Computed values

With M06-SX, we obtain for trigonal Cd3Zn3S2Se4 (P3m1) (uniaxial ε_[1-100] = +1.6%, ε⊥ = 0) a theoretical Eg of 1.82 eV.
Calculations on hexagonal AgCuAl2O4 (P-6m2) (biaxial ε∥ = -0.5%, (0001) plane) with HSE yield a theoretical Eg of 2.47 eV.
With rMS-RPBEl, we obtain for orthorhombic SiSe2 (Ibam) (constrained to the SiS2 lattice) a theoretical Eg of 1.72 eV. In experiments on unstrained SiSe2 (phase not stated), the band gap is 2.4 eV.
With DD-r²SCANH, we obtain for tetragonal ordered Si0.5Ge0.5O2 (I-4m2) a theoretical Eg of 7.33 eV.
Calculations on orthorhombic Ti3Mo (Cmmm) with HSE yield a theoretical Eg of 0.00 eV.
With HISS, we obtain for delafossite CuInO2 a theoretical Eg of 2.67 eV.
With GW (G0W0@HSE06), we obtain for tetragonal MgZnGeSe4 (I-4) a theoretical Eg of 3.04 eV.
Calculations on orthorhombic La2AlSi (Pmc21) with HSEsol+SOC yield a theoretical Eg of 0.00 eV.
With HSE, we obtain for HgGa4Bi4Te (R3m) a theoretical Eg of 0.00 eV.
With r²SCAN+SOC, we obtain for Au2AgZn (P4/mmm) a theoretical Eg of 0.00 eV.
Calculations on PdSi (Cmcm) with LAK yield a theoretical Eg of 0.00 eV. Experiment gives PdSi (B31, Pnma) a band gap of 0 eV (a metal, no gap).
With LAK, we obtain for orthorhombic AgTi (Cmme) (constrained to the MgTi lattice) a theoretical Eg of 0.00 eV.
Calculations on rhombohedral Pb3Mg2S5 (R-3m) (constrained to the Pb3Cd2S5 lattice) with GGA-PBEsol yield a theoretical Eg of 0.63 eV.
With HSE, we obtain for tetragonal Cs2TiI2Br4 (I4/mmm) a theoretical Eg of 2.22 eV. When Cs2TiI2Br4 (alloy, Fm-3m) is measured, the optical gap is 1.13 eV (indirect optical onset).
Calculations on monoclinic Sr2Cd4AlInSi2 (C2) (constrained to the Sr2Zn4AlInSi2 lattice) with GGA-PBEsol yield a theoretical Eg of 0.00 eV.
With HSE, we obtain for orthorhombic Mg2ZnO3 (Immm) (uniaxial ε_[001] = +1.6%, ε⊥ = 0) a theoretical Eg of 4.59 eV.
With HISS, we obtain for Be2PbS3 (P-3m1) a theoretical Eg of 0.00 eV.
Calculations on tetragonal HfTiGe2O8 (I-4) with TPSSh yield a theoretical Eg of 3.72 eV.
Calculations on rhombohedral CsGaS2 (R-3m) (constrained to the CsScS2 lattice) with HSE yield a theoretical Eg of 2.31 eV.
Calculations on tetragonal InGa2Zn (P4/mmm) with HSE (remark: doubtful: it relaxed to a cell whose proportions differ from the given one's by over 8%) yield a theoretical Eg of 0.00 eV.
Calculations on orthorhombic SrMoO4 (Cmcm) with DD-PBE0 yield a theoretical Eg of 6.68 eV.
With vdW-DF, we obtain for MgCd4O5 (I4/m) (+2% biaxial strain in the (100) plane, other dimensions held) (remark: doubtful: the gap is so narrow that the bands may be crossed or inverted) a theoretical Eg of 0.10 eV.
With mBJ, we obtain for MgHg2ZnS4 (P3m1) a theoretical Eg of 1.49 eV.
Calculations on Be2Zn3S4Te (R3m) with HISS yield a theoretical Eg of 2.76 eV.